trigonal Pb2SSe [P3m1, no. 156]; PBEsol; cell volume per atom 33.3 A^3/atom
tetragonal Sn3In3ZrSr [P4mm, no. 99]; PBE; density 6.959 g/cm³; ⟨dNN⟩ 3.228 angstrom; lattice constant a 4.699 angstrom; c 9.503 angstrom; average Sr-site bond length (12 nearest neighbors) 3.395 angstrom
monoclinic GaIn2N3 [Cm, no. 8]; PBEsol; cell volume per atom 14.0 A^3/atom
tetragonal PbF2 (lead fluoride) [P42/mnm, no. 136]; PBEsol; density 6.689 g/cm³; ⟨dNN⟩ 2.435 angstrom; lattice constant a 5.594 angstrom; c 3.890 angstrom; minimum distance from Pb to any other atom 2.435 angstrom [observed: PbF2 (phase not stated): density = 8.37 g/cm³ (293 K)]
Bi5SbSeTe8, sheet, -2% biaxial strain in its plane; r2SCAN; VBM depth below vacuum 5.32 eV
monoclinic Zn4Cd2PbSnTe8 [Pm, no. 6], -1.2% (010) biaxial strain; revPBE; calculated Eg 0.92 eV
KLaHf2O6 [Amm2]; MACE-MPA-0 (machine-learned potential); cell volume per atom 14.1 A^3/atom
antiperovskite La3InN [Pm-3m], -2% biaxial strain in the (001) plane; optB88-vdW; N(E) within ~0.2 eV of EF 0.480 states/eV per atom; ΔE vs. the undeformed cell 10.49 meV/atom; mean biaxial stress (tension positive) -3.216 GPa
NbSe2 [P63/mmc]; r2SCAN+rVV10; cell volume per atom 22.2 A^3/atom [observed: volume = 21.44 Å³/atom (diffraction)]
trigonal ZrTiS4 [P-3m1, no. 164]; PBE+D3(BJ); E_form -1.50 eV/atom
tetragonal SiO2 (silica) [I41/amd, no. 141], -2.4% axial strain in the [100] direction; LDA (VWN); calculated Eg 5.91 eV [observed: unstrained SiO2 (quartz, P3121): band gap = 9.0 eV (approximate)]
monoclinic Al2CuB6 [C2/m, no. 12]; MACE-MPA-0 (machine-learned potential); lowest optical phonon frequency at Γ (imaginary shown as negative) -35.56 cm^-1
TiNbO4 [Pca21], -3.6% biaxial strain in the (100) plane; r2SCAN (remark: doubtful); cell volume per atom 11.2 A^3/atom
rhombohedral GaBP2 [R3m, no. 160], -1% axial strain in the [0001] direction; PBEsol; ΔE vs. the undeformed cell 1.316 meV/atom; stress along the uniaxial loading direction (positive for tension) -2.647 GPa
orthorhombic CdCaSbI [Pmm2, no. 25], at 1 GPa; HSE06@PBE; calculated Eg 1.78 eV
trigonal Ni2Co3Fe [P3m1, no. 156]; EAM (force field); C44 52.79 GPa; Poisson's ratio (Hill) 0.335; polycrystalline longitudinal sound velocity 5.308 km s⁻¹; vt (polycrystal) 2.643 km s⁻¹; Debye temperature from elastic constants 395.5 K
cubic In2PtLi [Fm-3m, no. 225]; PBEsol; C44 63.20 GPa; Poisson's ratio (Hill) 0.342; polycrystalline longitudinal sound velocity 3.767 km s⁻¹; vt (polycrystal) 1.847 km s⁻¹; Debye temperature from elastic constants 239.2 K
MgZnO2 [P4/mmm], -1.6% uniaxial strain along [110]; HSE06@PBE; calculated direct gap Eg,dir 4.238 eV [observed: MgZnO2 (alloy, P63mc): band gap = 4.5 eV (film)]
ZnSiSb2 [R3m]; r2SCAN+rVV10; E_form 0.08 eV/atom
Sc3GaO6 [R3], at 8 GPa; LDA; average electron effective mass 1.86 mₑ
tetragonal Zn5Se2Te3 [I-4m2, no. 119], +3% axial strain in the [001] direction; Stillinger-Weber (force field); cell volume per atom 26.4 A^3/atom
rhombohedral Al2Se3 (aluminum selenide) [R3, no. 146], +2.25% (0001) biaxial strain; SevenNet-0 (machine-learned potential); ΔE vs. the undeformed cell 4.625 meV/atom; mean biaxial stress (tension positive) 1.217 GPa
orthorhombic Zr2SrBa3O8 [Amm2, no. 38], +3% axial strain in the [001] direction; r2SCAN; stress along the uniaxial loading direction (positive for tension) 4.484 GPa
trigonal Al3PAsSb [P3m1, no. 156]; PBEsol; compression modulus 68 GPa